DFT results

Compound, Symmetry, System, Theory, Remark, Result, experimental value
Ni, Im-3m, -, PBEsol, doubtful: the cell is unstable against strain in DFT, elastic modulus C11 168.9 GPa; elastic modulus C12 244.0 GPa; elastic modulus C44 172.6 GPa, -
Sc2S2Se, I-4m2, -, SevenNet-0 (machine-learned potential), doubtful: the cell is unstable against strain in DFT, elastic modulus C11 88.27 GPa; elastic modulus C12 41.49 GPa; elastic modulus C13 48.87 GPa; elastic modulus C33 124.9 GPa; elastic modulus C44 -11.04 GPa, -
YInAl2O6, R32, -, MACE-MPA-0 (machine-learned potential), -, elastic modulus C11 -120.5 GPa; elastic modulus C12 620.4 GPa; elastic modulus C13 75.18 GPa; elastic modulus C33 295.4 GPa; elastic modulus C44 86.46 GPa, -
lanthanum(III) oxide, P-4m2, at the lattice parameters of Gd2O3, PET-OMat-S (machine-learned potential), -, elastic modulus C11 224.1 GPa; elastic modulus C12 111.1 GPa; elastic modulus C13 101.6 GPa; elastic modulus C33 202.8 GPa; elastic modulus C44 -14.55 GPa, -
AuCuPdSn, P3m1, -, PET-OMat-S (machine-learned potential), -, elastic modulus C11 85.13 GPa; elastic modulus C12 99.31 GPa; elastic modulus C13 75.08 GPa; elastic modulus C33 158.3 GPa; elastic modulus C44 23.07 GPa, -
Co2Cu, I4/mmm, -, EAM (force field), -, elastic modulus C11 161.5 GPa; elastic modulus C12 71.25 GPa; elastic modulus C13 123.7 GPa; elastic modulus C33 192.3 GPa; elastic modulus C44 -38.22 GPa, -
KRbO8I2, R-3m, -, MACE-MPA-0 (machine-learned potential), -, elastic modulus C11 5.30 GPa; elastic modulus C12 0.71 GPa; elastic modulus C13 3.26 GPa; elastic modulus C33 29.80 GPa; elastic modulus C44 -2.69 GPa, -
AgAuRe2O8, I-4, -, MACE-MPA-0+D3(BJ) (machine-learned potential), doubtful: it relaxed to a cell whose proportions differ from the given one's by over 8%, elastic modulus C11 64.82 GPa; elastic modulus C12 48.73 GPa; elastic modulus C13 51.23 GPa; elastic modulus C33 57.05 GPa; elastic modulus C44 6.02 GPa, -
disodium oxide, Pn-3m, at the lattice parameters of Ag2O, PBEsol, -, elastic modulus C11 48.92 GPa; elastic modulus C12 70.46 GPa; elastic modulus C44 6.80 GPa, -
Pb2HgI6, P3m1, -, SevenNet-l3i5+D3(BJ) (machine-learned potential), -, elastic modulus C11 18.62 GPa; elastic modulus C12 16.84 GPa; elastic modulus C13 7.64 GPa; elastic modulus C33 17.97 GPa; elastic modulus C44 3.66 GPa, -
Ga2AlN2Sb, P3m1, -, LDA, doubtful: the cell is unstable against strain in DFT, elastic modulus C11 212.4 GPa; elastic modulus C12 89.20 GPa; elastic modulus C13 26.17 GPa; elastic modulus C33 86.73 GPa; elastic modulus C44 -36.48 GPa, -
LaZnSb2, P4/nmm, -, MACE-MPA-0 (machine-learned potential), doubtful: it relaxed to a cell whose proportions differ from the given one's by over 8%, elastic modulus C11 77.49 GPa; elastic modulus C12 41.08 GPa; elastic modulus C13 30.08 GPa; elastic modulus C33 55.33 GPa; elastic modulus C44 -24.00 GPa, -
MgSn3O4, P4mm, -, rev-vdW-DF2, doubtful: the cell is unstable against strain in DFT, elastic modulus C11 100.8 GPa; elastic modulus C12 75.84 GPa; elastic modulus C13 10.80 GPa; elastic modulus C33 18.81 GPa; elastic modulus C44 -7.19 GPa, -
SmY2O4Cl, P4/mmm, -, SevenNet-0 (machine-learned potential), -, elastic modulus C11 156.0 GPa; elastic modulus C12 60.56 GPa; elastic modulus C13 20.54 GPa; elastic modulus C33 93.97 GPa; elastic modulus C44 -28.46 GPa, -
IrAu2CdZn4, R-3m, -, MACE-MPA-0 (machine-learned potential), -, elastic modulus C11 159.1 GPa; elastic modulus C12 99.96 GPa; elastic modulus C13 63.29 GPa; elastic modulus C33 159.9 GPa; elastic modulus C44 8.74 GPa, -
CsZn2Al2, I4/mmm, -, PET-OMat-S (machine-learned potential), -, elastic modulus C11 51.45 GPa; elastic modulus C12 16.62 GPa; elastic modulus C13 24.10 GPa; elastic modulus C33 35.28 GPa; elastic modulus C44 -8.73 GPa, -
germanium carbide, F-43m, at the lattice parameters of SiC, r²SCAN, doubtful, elastic modulus C11 488.0 GPa, -
TiSi2C2Sn, P3m1, -, SevenNet-l3i5 (machine-learned potential), -, elastic modulus C11 183.7 GPa; elastic modulus C12 116.5 GPa; elastic modulus C13 52.22 GPa; elastic modulus C33 226.4 GPa; elastic modulus C44 -179.3 GPa, -
TaAg3, Pm-3m, -, PET-OMAD-S (machine-learned potential), -, elastic modulus C11 141.5 GPa; elastic modulus C12 156.1 GPa; elastic modulus C44 39.24 GPa, -
silver chromium disulfide, P-3m1, at the lattice parameters of NaCrS2, PBEsol, -, elastic modulus C11 118.3 GPa; elastic modulus C12 46.81 GPa; elastic modulus C13 49.43 GPa; elastic modulus C33 93.23 GPa; elastic modulus C44 -9.09 GPa; max. atomic spin moment m_s 2.880 μ_B, "unstrained AgCrS2 (R3m): ordered moment 2.66 μB (for Cr, 1.5 K, neutron powder diffraction)"
Au3Pd2Cu2Al2, P3m1, -, SevenNet-0 (machine-learned potential), -, elastic modulus C11 172.0 GPa; elastic modulus C12 150.9 GPa; elastic modulus C13 115.9 GPa; elastic modulus C33 170.0 GPa; elastic modulus C44 -28.11 GPa, -
Hf5TaC4, P-3m1, -, MACE-MPA-0 (machine-learned potential), -, elastic modulus C11 376.6 GPa; elastic modulus C12 107.6 GPa; elastic modulus C13 64.71 GPa; elastic modulus C33 268.2 GPa; elastic modulus C44 -78.15 GPa, -
Hf, Im-3m, -, PBE, doubtful: the cell is unstable against strain in DFT, elastic modulus C11 76.64 GPa; elastic modulus C12 115.2 GPa; elastic modulus C44 54.62 GPa, -
Cs2Zn3N2Se, P6/mmm, -, MACE-MPA-0 (machine-learned potential), -, elastic modulus C11 59.95 GPa; elastic modulus C12 55.40 GPa; elastic modulus C13 1.66 GPa; elastic modulus C33 31.69 GPa; elastic modulus C44 -5.42 GPa, -